Calculated properties

| Formula | Symmetry | Theory | Result | experiment |
|---|---|---|---|---|
| Cs2KPuBr6 | Fm-3m | r2SCAN+rVV10 | formation energy -2.0 eV atom⁻¹ | - |
| C6H26N4O10S2 | P-1 | r2SCAN+rVV10 | convex hull distance ΔE_hull 86 meV atom⁻¹; E_coh 4.02 eV atom⁻¹; D_calc 1.63 g cm⁻³ | - |
| BaCN2 | R-3c | r2SCAN | compression modulus 40 GPa | BaCN2 (tetragonal, I4/mcm): bulk modulus 69 GPa (powder, 300 K, high-pressure synchrotron X-ray diffraction in diamond anvil cell) |
| YCr2O6 | P-31m | r2SCAN+U | abs. cross section per particle volume (small sphere in water, 400–700 nm) 10 μm²/μm³; abs. cross section per particle volume (small sphere in water, 700–1350 nm) 13 μm²/μm³ | - |
| LaCu3Ti4O12 | Im-3 | r2SCAN+U | average Bader volume per La atom 15.6 Å3; average Bader volume per Cu atom 10.2 Å3; average Bader volume per Ti atom 6.8 Å3; average Bader volume per O atom 11.3 Å3 | - |
| Mg3Au2In | P4/mmm | r2SCAN | interband imaginary permittivity ε″ at 3 eV 4.9; interband imaginary permittivity ε″ at 5 eV 2.4 | - |
| CsEuAsS3 | P2_1/c | r2SCAN+rVV10 shifted to the HSE06 gap | refractive index extrapolated to infinite wavelength 2.25; optical dielectric constant 5.05; optical constant n at 589 nm 2.68; long-wavelength birefringence 0.057; optical anisotropy Δn (589 nm) 0.411; lowest photon energy with direct absorption coefficient α_dir ≥ 1 μm⁻¹ 2.10 eV | - |
| ZrZn2Sn | P4/mmm | r2SCAN | formation energy -0.3 eV atom⁻¹ | - |
| Zr2RhPt5 | Pbam | r2SCAN | reflectance (λ = 450 nm) 59 %; reflectance (λ = 550 nm) 54 %; reflectance (λ = 633 nm) 55 %; reflectance (λ = 650 nm) 56 % | - |
| TiGeVO6 | P4_2nm | r2SCAN+U | energy separation to the next valence band of the same spin 0.38 eV | - |
| Li2Dy2ZrS6 | C2/m | r2SCAN shifted to the HSE06 gap | refractive index extrapolated to infinite wavelength 2.44; optical dielectric constant 5.94; optical constant n at 589 nm 2.62; long-wavelength birefringence 0.180; optical anisotropy Δn (589 nm) 0.234; lowest photon energy with direct absorption coefficient α_dir ≥ 1 μm⁻¹ 3.18 eV | - |
| MgScInI6 | P312 | r2SCAN+rVV10 | average Bader volume per Mg atom 6.5 Å3; average Bader volume per Sc atom 11.5 Å3; average Bader volume per In atom 31.2 Å3; average Bader volume per I atom 49.9 Å3 | - |
| NaBiF6 (sodium hexafluorobismuthate) | R-3 | r2SCAN shifted to the HSE06 gap | lowest photon energy with direct absorption coefficient α_dir ≥ 1 μm⁻¹ 5.57 eV; calculated absorption onset energy minus bandgap 0.20 eV; lowest photon energy with direct absorption coefficient α_dir ≥ 10 μm⁻¹ 5.78 eV; direct contribution to the absorption coefficient at 589 nm 0.00 per μm; ideal solar cell efficiency for a 0.5 μm thick absorber with direct absorption only 0.0 % | - |
| Mg8InAl2 | Imm2 | r2SCAN | V/N 22 Å^3/atom | - |
| Y2CoNiSi4 | Amm2 | r2SCAN | intraband plasma frequency 4.55 eV; r.m.s. Fermi speed 5.66 ×10⁵ m/s; resistivity–mean free path product (ρλ) 14.0 ×10⁻¹⁶ Ω m²; ωp,min 2.56 eV; maximum Drude plasma frequency 5.49 eV; ρλ along the most favorable axis 9.49 ×10⁻¹⁶ Ω m² | - |
| Y2CoCuGe4 | Amm2 | r2SCAN | average Bader volume per Y atom 15.8 Å3; average Bader volume per Co atom 14.3 Å3; average Bader volume per Cu atom 14.9 Å3; average Bader volume per Ge atom 20.6 Å3 | - |
| NiPtCuGa | F-43m | r2SCAN | avg. Bader charge (Ni) 0.04 e; avg. Bader charge (Pt) -0.96 e; avg. Bader charge (Cu) 0.23 e; avg. Bader charge (Ga) 0.69 e | - |
| Mg2FeO3 | P-1 | r2SCAN+U | 3d-projected electron count per Fe site in the occupied bands 6.2; centre of gravity of the occupied Fe 3d states with respect to the top of the valence band -3.56 eV; 2p-projected electron count per O site in the occupied bands 5.4; centre of gravity of the occupied O 2p states with respect to the top of the valence band -4.15 eV | - |
| Cu3NiBr8 | C2/m | r2SCAN+U+rVV10 | convex hull distance ΔE_hull 15 meV atom⁻¹; D_calc 5.06 g cm⁻³ | - |
| LaIr3Ga2 | P6/mmm | r2SCAN | avg. Bader charge (La) 1.68 e; avg. Bader charge (Ir) -0.92 e; avg. Bader charge (Ga) 0.54 e | - |
| K2(H6TeO6)(SeO4) (potassium selenate tellurate) | C2/c | r2SCAN | 44 component of the elastic stiffness tensor in Voigt notation 19.1 GPa; 55 component of the elastic stiffness tensor in Voigt notation 20.5 GPa; 66 component of the elastic stiffness tensor in Voigt notation 6.2 GPa; 15 component of the elastic stiffness tensor in Voigt notation -3.3 GPa; 25 component of the elastic stiffness tensor in Voigt notation 6.9 GPa; 35 component of the elastic stiffness tensor in Voigt notation 4.1 GPa | - |
| V3Mn2Al3 | Immm | r2SCAN | intraband plasma frequency 3.42 eV; r.m.s. Fermi speed 3.84 ×10⁵ m/s; resistivity–mean free path product (ρλ) 16.9 ×10⁻¹⁶ Ω m²; ωp,min 2.02 eV; maximum Drude plasma frequency 4.03 eV; ρλ along the most favorable axis 12.7 ×10⁻¹⁶ Ω m² | - |
| Zr4FeNiAs2 | Pm | r2SCAN | orbital-resolved DOS at EF for Zr 4d (eV⁻¹ per Zr atom) 0.70; orbital-resolved DOS at EF for Fe 3d (eV⁻¹ per Fe atom) 0.65; orbital-resolved DOS at EF for Ni 3d (eV⁻¹ per Ni atom) 0.40; orbital-resolved DOS at EF for As 4s (eV⁻¹ per As atom) 0.009; orbital-resolved DOS at EF for As 4p (eV⁻¹ per As atom) 0.097 | - |
| HoAl3 | R-3m | r2SCAN | 5d-projected electron count per Ho site in the occupied bands 2.6; normalized first moment of the occupied Ho 5d projected density of states about EF -2.36 eV; 3p-projected electron count per Al site in the occupied bands 2.1; normalized first moment of the occupied Al 3p projected density of states about EF -3.28 eV | - |